Calculated properties

At the rev-vdW-DF2 level, monoclinic Ni₃GeO₄ (Cm) (-1% uniaxial strain along [001]) shows a lattice parameter a of 4.254 Å, a lattice constant b of 4.163 Å, a lattice constant c of 9.071 Å, a mass per unit volume of 6.623 g/cc, an average nearest-neighbor distance of 1.987 Å and a shortest O nearest-neighbour distance of 1.949 Å.
According to GGA-PBEsol, monoclinic Ba₂LaTaO₆ (C2/m) has a lattice parameter a of 10.47 Å, a lattice constant b of 6.060 Å, a lattice constant c of 6.148 Å, a mass per unit volume of 7.180 g/cc, an average nearest-neighbor distance of 2.176 Å and a β angle of the conventional unit cell of 125.1 °.
At the GGA-PBE level, 1H-CaAlSi (P-6m2) shows a lattice parameter a of 4.205 Å, a lattice constant c of 4.371 Å, a mass per unit volume of 2.360 g/cc, an average nearest-neighbor distance of 2.708 Å, a shortest Ca nearest-neighbour distance of 3.267 Å and a longest Ca–neighbour distance in the first coordination sphere of 3.267 Å. Experiment gives it a = 4.196, c = 4.414 Å (hexagonal 1H, flat AlSi planes, single crystal, synchrotron x-ray and neutron diffraction).
According to r²SCAN, hexagonal CaCdZn₁₀ (P6/mmm) has a lattice parameter a of 5.251 Å, a lattice constant c of 8.424 Å, a mass per unit volume of 6.656 g/cc, an average nearest-neighbor distance of 2.663 Å, a shortest Ca nearest-neighbour distance of 3.032 Å and a longest Ca–neighbour distance in the first coordination sphere of 3.373 Å.
According to GGA-PBE, 6H-silicon carbide (+1.5% biaxial strain in the (0001) plane) has a lattice parameter a of 3.141 Å, a lattice constant c of 15.14 Å, a mass per unit volume of 3.087 g/cc, an average nearest-neighbor distance of 1.903 Å, a shortest Si nearest-neighbour distance of 1.901 Å and a longest Si–neighbour distance in the first coordination sphere of 1.918 Å. Experiment gives unstrained SiC (6H, P63mc) a density of 3.21 g/cm³ (calculated from cell, X-ray). Experiment gives unstrained SiC (wurtzite, 6-layer polytype, P63mc) a = 3.08 Å (listed c/a implies six-layer (6H) cell).
According to GGA-PBE, monoclinic BaTiO₂S (Pm) (-1.6% uniaxial strain along [010]) has a lattice parameter a of 4.949 Å, a lattice constant b of 3.726 Å, a lattice constant c of 5.024 Å, a mass per unit volume of 4.468 g/cc, an average nearest-neighbor distance of 2.109 Å and a shortest O nearest-neighbour distance of 1.743 Å.
According to GGA-PBEsol, monoclinic Nb₂TiRe (P2/m) (-2.4% biaxial strain in the (001) plane) has a lattice parameter a of 2.740 Å, a lattice constant b of 4.407 Å, a lattice constant c of 5.356 Å, a mass per unit volume of 10.97 g/cc, an average nearest-neighbor distance of 2.717 Å and a shortest Ti nearest-neighbour distance of 2.740 Å.
According to GGA-PBE, orthorhombic HfSnO₄ (Cmmm) (+1% biaxial strain in the (001) plane) has a lattice parameter a of 6.915 Å, a lattice constant b of 6.966 Å, a lattice constant c of 3.203 Å, a mass per unit volume of 7.773 g/cc, an average nearest-neighbor distance of 2.094 Å and a shortest O nearest-neighbour distance of 2.086 Å.
According to GGA-PBEsol, GeSi3C4 (P3m1) (-0.75% biaxial strain in the (0001) plane) has a lattice parameter a of 3.093 Å, a lattice constant c of 10.22 Å, a mass per unit volume of 4.020 g/cc, an average nearest-neighbor distance of 1.890 Å, a shortest C nearest-neighbour distance of 1.874 Å and a longest C–neighbour distance in the first coordination sphere of 1.988 Å.
According to r²SCAN, TiTaWSi6 (P2) has a lattice parameter a of 4.704 Å, a lattice constant b of 6.496 Å, a lattice constant c of 4.715 Å, a mass per unit volume of 7.716 g/cc, an average nearest-neighbor distance of 2.530 Å and a β angle of the conventional unit cell of 119.8 °.
At the GGA-PBE level, tetragonal Ga₃AlAs₄ (P4̄m2) shows a lattice parameter a of 4.066 Å, a lattice constant c of 11.46 Å, a mass per unit volume of 4.696 g/cc and an average nearest-neighbor distance of 2.485 Å.
According to GGA-PBEsol, CaTiCd4Sb4 (P2/m) (+1.2% uniaxial strain along [010]) has a lattice parameter a of 7.161 Å, a lattice constant b of 4.776 Å, a lattice constant c of 7.591 Å, a mass per unit volume of 6.553 g/cc, an average nearest-neighbor distance of 2.896 Å and a shortest Ca nearest-neighbour distance of 3.148 Å.
At the r²SCAN level, a 2D sheet of PdNb₂Te₆ shows a lattice parameter a of 3.602 Å, a lattice constant b of 20.28 Å, an average nearest-neighbor distance of 2.723 Å, a thickness d from the bottommost to the topmost atom of 4.237 Å, a shortest Nb nearest-neighbour distance of 2.821 Å and a longest Nb–neighbour distance in the first coordination sphere of 2.962 Å.
At the r²SCAN level, K2SnGeCl6 (Pm) (-1.5% biaxial strain in the (100) plane) shows a lattice parameter a of 5.744 Å, a lattice constant b of 6.871 Å, a lattice constant c of 7.726 Å, a mass per unit volume of 2.723 g/cc, an average nearest-neighbor distance of 2.573 Å and a shortest Cl nearest-neighbour distance of 2.314 Å.
At the GGA-PBEsol level, B2 CuPd (Pm3̄m) shows a lattice parameter a of 2.963 Å, a mass per unit volume of 10.85 g/cc, an average nearest-neighbor distance of 2.566 Å, a shortest Pd nearest-neighbour distance of 2.566 Å and a longest Pd–neighbour distance in the first coordination sphere of 2.566 Å. Experimentally, it has a = 2.99 Å (CsCl type).
According to GGA-PBEsol, cubic VNiP (F4̄3m) has a lattice parameter a of 5.378 Å, a mass per unit volume of 6.005 g/cc, an average nearest-neighbor distance of 2.329 Å, a shortest Ni nearest-neighbour distance of 2.329 Å and a longest Ni–neighbour distance in the first coordination sphere of 2.329 Å.